Simulation summary

Compound, Space group, System, Method, Remark, Result, observed
In₂Al₄P₅Bi, P3m1, -, r2SCAN meta-GGA, -, V/N 24 Å^3/atom, -
intermetallic TiPdNiGa, F4̄3m, -, HSE06 hybrid DFT, -, V/N 14 Å^3/atom, -
Ba2CdH6, Fm-3m, -, DFT (PBEsol), -, V/N 14 Å^3/atom, -
zirconium titanium oxide (ZrTi₅O₆), P6̄2m, -, DFT-LDA, -, computed bandgap energy 0.0 eV, -
Y2ZnIn, P4/mmm, -1.2% uniaxial strain along [001], WC, -, computed bandgap energy 0.0 eV, -
intermetallic HfTaAl₂, Cmmm, in the TiTaAl₂ lattice, DFT (PBEsol), -, lowest ω_opt(Γ) (< 0 if imaginary) 82.20 cm^-1; electron-phonon coupling constant λ 0.554; electronic mean free path ℓ at 300 K 7.348 nm, -
TaSbO₅, P4/nmm, -, vdW-DF2, -, computed lowest direct band-gap energy E_dir 2.542 eV, -
KAg₂PSe₄, I4̄2m, in the KAg₂PS₄ lattice, CAM-B3LYP+SOC, -, computed lowest direct band-gap energy E_dir 4.934 eV, -
TlCu2InCl6, R-3, at 4 GPa, r2SCAN meta-GGA, -, V/N 24 Å^3/atom, -
intermetallic Ta₂MnVPt₄, Cmmm, -, DFT (PBEsol), -, N(E) within ~0.4 eV of EF 0.705 states/eV per atom; spin polarization near the Fermi level 2.38 %; Voigt–Reuss–Hill shear modulus 133.2 GPa; Hill-averaged Young's modulus 341.4 GPa; ω_max(Γ) of the simulation cell 256.6 cm^-1; maximum spin magnetic moment on a single atom 2.706 Bohr magnetons, -
iron chromium sulfide (FeCr₂S₄), C2/m, -, r²SCAN+rVV10, -, V/N 13 Å^3/atom, FeCr2S4 (Fd-3m): volume 17.83 Å³/atom (diffraction)
intermetallic TiAgZn₂, Fm3̄m, -, DFT (PBEsol), without LO-TO splitting, ω_max(Γ) 242 cm^-1, -
strontium iridium nickel oxide (Sr₂IrNiO₆), I4/m, -, DFT (PBEsol), -, lowest ω_opt(Γ) (< 0 if imaginary) 24.35 cm^-1, -
IrCoCuAl, F-43m, -, HISS, -, magnetic moment 0.4 Bohr magnetons per atom, -
titanium tungsten silicide (TiWSi₂), Pmn2₁, -, DFT (PBEsol), -, Voigt–Reuss–Hill shear modulus 103.5 GPa; Hill-averaged Young's modulus 262.7 GPa; VRH Poisson's ratio 0.269; polycrystalline longitudinal sound velocity 6.253 km/s; vt (polycrystal) 3.513 km/s; θD from the mean sound velocity 480.0 K, -
Cd2Hg2Se3Te, P3m1, -, Stillinger-Weber (force field), without LO-TO splitting, ω_max(Γ) 246 cm^-1, -
nickel silicide (NiSi), P6₃/mmc, -, r2SCAN meta-GGA, -, mass density 4.780 g cm⁻³; average nearest-neighbor distance 2.228 Å; lattice parameter along the a axis 3.953 Å; lattice constant c 4.457 Å; minimum nearest-neighbour distance for Ni 2.228 Å, NiSi (Pnma): density 5.99 g/cm³
intermetallic VTa₂W₃, P4/mmm, in the TiTa₂W₃ lattice, r2SCAN meta-GGA, -, "average nearest-neighbor distance 2.762 Å; ⟨dNN⟩ (V site, 8-fold coordination) 2.725 Å", -
LaHgAsO, P4/nmm, -, DFT-LDA, -, lowest ω_opt(Γ) (< 0 if imaginary) 39.56 cm^-1, -
gamma-GaSe, -, +2% [11̄00] uniaxial strain, SevenNet-l3i5+D3(BJ) (machine-learned potential), without LO-TO splitting, ω_max(Γ) 283 cm^-1, "unstrained GaSe (γ, R3m): highest zone-centre phonon 307.4 cm⁻¹ (single crystal, 298 K, A1 mode, Raman scattering)"
TaRhCoMn, I-4m2, -, MACE-MPA-0 (machine-learned potential), -, Voigt–Reuss–Hill shear modulus 70.05 GPa; Hill-averaged Young's modulus 184.8 GPa; ω_max(Γ) of the simulation cell 228.4 cm^-1; VRH Poisson's ratio 0.319; polycrystalline longitudinal sound velocity 4.732 km/s; vt (polycrystal) 2.439 km/s, -
rock-salt MgSe, Fm3̄m, -, PBE0, -, computed lowest direct band-gap energy E_dir 4.221 eV, "MgSe (zincblende, F-43m): band gap 4.0 eV"
Ta₃Ti₃CN₂, P3m1, -, HSE06 hybrid DFT, -, computed bandgap energy 0.0 eV, -
TeO₂F₂, Pmm2, in the WO₂F₂ lattice, HISS+SOC, -, computed bandgap energy 2.1 eV, -
half-Heusler LuNiSb, F-43m, -, PET-OMAD-S (machine-learned potential), -, V/N 20 Å^3/atom, volume 20.04 Å³/atom (diffraction)
LaPdBi2, P4/nmm, -, PET-OMat-S (machine-learned potential), -, V/N 28 Å^3/atom, -
ZrO2, C2/m, -, r2SCAN meta-GGA, without LO-TO splitting, ω_max(Γ) 769 cm^-1, "ZrO2 (monoclinic, P21/c): highest zone-centre phonon 757 cm⁻¹ (highest Raman-active mode, Raman spectroscopy)"
intermetallic CaPdAl₆, P4/mmm, (001) plane strained biaxially by -2.4%, r2SCAN meta-GGA, -, ε⊥ (normal to the (001) plane) 2.682 %, -
Hf₄SnC₂Se, P6̄m2, -, DFT (PBEsol), -, bulk modulus B0 157 GPa, -
lead bismuth hafnium oxide (PbBi₂HfO₆), R3, -, DFT (PBEsol), -, lowest ω_opt(Γ) (< 0 if imaginary) 74.36 cm^-1; average ε∞ 6.642; static refractive index n(0) averaged over directions 2.577; extraordinary minus ordinary refractive index -0.110, -
intermetallic CaPdGa₂Sn, Fmm2, -, DFT (PBEsol), -, V/N 21 Å^3/atom, -
Pb₃Sb₂S₄Te₂, R3̄m, -, rVV10, -, V/N 29 Å^3/atom, -